DFT-r2SCAN predicts that TaNbLi2O6 (R3) (remark: doubtful: it includes the strain energy of another functional's geometry) has an enthalpy of formation of -2.80 eV atom⁻¹.
DFT-r2SCAN gives ordered Zr0.5Ti0.5O2 (P-4m2) (remark: doubtful: it includes the strain energy of another functional's geometry) an enthalpy of formation of -3.40 eV atom⁻¹. In experiments on ZrTiO4 (alloy, Pbcn), the formation enthalpy is -2024 kJ/mol (298.15 K, oxide-melt solution calorimetry).
DFT-PBEsol predicts that BiMg3PAs2 (P-6m2) has an enthalpy of formation of -0.15 eV atom⁻¹.
DFT-PBE predicts that Ni3Mg3As4 (P-43m) (remark: doubtful: it includes the strain energy of another functional's geometry) has an enthalpy of formation of -0.19 eV atom⁻¹.